HgGa4Sb4Te (Pmn21), (010) surface / r2SCAN+rVV10 / depth of the valence band maximum below the vacuum level in semilocal DFT 4.60 eV / EA (semi-local DFT) 4.17 eV
Cu16In7HfO32 (C2) / r2SCAN+U / density 7.24 g/cm^3 / energy relative to the most stable decomposition products 41 meV per atom / density of states at the Fermi level 0.13 per eV per atom
Ga₉Cu₅Se₁₆ (P-4m2) / DFT (r2SCAN) / volume per atom 22.8 Å³ per atom
Co₄ThLa (F-43m) / DFT-PBEsol / incompressibility 149 GPa
Bi₈Ni₃Y₄ (P-42m), (001) surface plane, ISPIN = 1 / r2SCAN+rVV10 / surface formation energy 0.84 J/m^2
SnAlAgTe₄ (I-4) / hybrid DFT (HSE06) / computed Eg 1.21 eV
PbBa₂O₃ (P-1) / hybrid DFT (HSE06) / computed smallest direct band-gap energy Eg,dir 3.73 eV
In₃Ti₇ (C2/m) / DFT (r2SCAN) / magnetic moment per atom 0.00 μB/atom
chalcopyrite BeGeAs₂, (116) surface plane / r2SCAN+rVV10 / surface formation energy 1.15 J/m^2
PbTeSe₃ (P2₁/c) / r2SCANh / computed Eg 1.81 eV
Tl2CO3 (C2/m) / r2SCAN+rVV10 / shear modulus G 10 GPa / elastic modulus 26 GPa
Sn₁₆MgCu₁₂Ca₃O₄₈ (Fmm2) / hybrid DFT (HSE06) / volume per atom 11.2 Å³ per atom
In7IrSe20 (P1) / hybrid DFT (HSE06) / computed smallest direct band-gap energy Eg,dir 1.71 eV
C14 Co₃Mo₂Si / DFT-PBEsol / volume per atom 11.7 Å³ per atom
Pr3Mo2N6 (Immm), no spin / DFT (r2SCAN) / density 7.40 g/cm^3 / density of states at the Fermi level 0.291 per eV per atom
HgPt₇Ca₂P₃ (I-4m2), (001) surface plane / RPBE (remark: on the PtHg side of (001), next to Hg and Pt) / dissociative adsorption barrier of gas-phase O₂ (RPBE) 0.68 eV / RPBE energy of O₂ fragments coadsorbed on neighboring sites -0.01 eV / RPBE transition-state energy for O₂ dissociation 0.68 eV
Ga₃Fe (P4₂/mnm) / DFT (r2SCAN) / incompressibility 118 GPa
Bi₂SrO₆ (P-31m) / a symmetry test for polarity (on r2SCAN's structure) / ideal polarisation reversal field 0 MV/cm
chalcopyrite InAgS₂, element: H / HSE06+D3 / mean hydrogen binding energy at interstitial sites -0.27 eV / volume increase of the H-filled structure relative to the unfilled host 12.5 % / computed Eg (H-filled) 2.53 eV
Ti₃CN₂ (Immm), neutral N vacancy, in the nitrogen-rich limit / DFT (r2SCAN) / ΔEf 2.94 eV
GaPdSr₂ (R3m) / optB86b-vdW / volume per atom 32.9 Å³ per atom
Zr₂CuS₄ (Fd-3m), (100) surface plane / DFT (r2SCAN) (remark: on the first side of (100), N next to Zr, H to S) / activation barrier Ea for NH₃(ads) dissociation calculated with the r2SCAN functional 1.42 eV / energy barrier for dissociating gaseous NH₃ on the surface (r²SCAN) 0.30 eV / r2SCAN dissociative adsorption energy of NH₃ (adjacent fragments) 0.01 eV / TS energy for NH₃ bond scission calculated with the r2SCAN meta-GGA 0.299 eV
Hf5O2N5 (C2/m), (20-3) surface / DFT (r2SCAN) / electron work function 4.09 eV
CuZr₄O₂ (R-3m) / DFT (r2SCAN) / density 6.98 g/cm^3 / energy relative to the most stable decomposition products 201 meV per atom / cohesive energy 6.17 eV/atom / density of states at the Fermi level 0.38 per eV per atom
CaHfB₂O₆ (R-3), ion: Mn2+ / r2SCAN+U, scaled to measurement / Eem(Mn²⁺) from r²SCAN+U 2.135 eV
ZrTa9Si6N2 (Amm2), no spin / DFT (r2SCAN) / volume per atom 14.5 Å³ per atom
manganochromite (Cr₂MnO₄) / hybrid DFT (HSE06) / computed smallest direct band-gap energy Eg,dir 4.19 eV [measured: band gap = 2.5 eV (single crystal, 10 K, optical conductivity onset from reflectivity)]
AuPd₆Fe (Fm-3m) / DFT (r2SCAN) / density 12.34 g/cm^3 / energy relative to the most stable decomposition products 46 meV per atom / cohesive energy 4.17 eV/atom / density of states at the Fermi level 0.81 per eV per atom
Zn₂SiS₄ (I-4) / r2SCAN+rVV10 / volume per atom 19.6 Å³ per atom
beta-BeO / hybrid DFT (HSE06) / computed Eg 9.14 eV [measured: BeO (wurtzite, P63mc): band gap = 10.6 eV]
Ba₆Al₂O₁₀ (I4/m) / DFT (r2SCAN) / magnetic moment per atom 0.00 μB/atom
Ti2Ni3Si (P63/mmc), (21-30) surface, no spin / DFT-PBEsol / electron work function 4.28 eV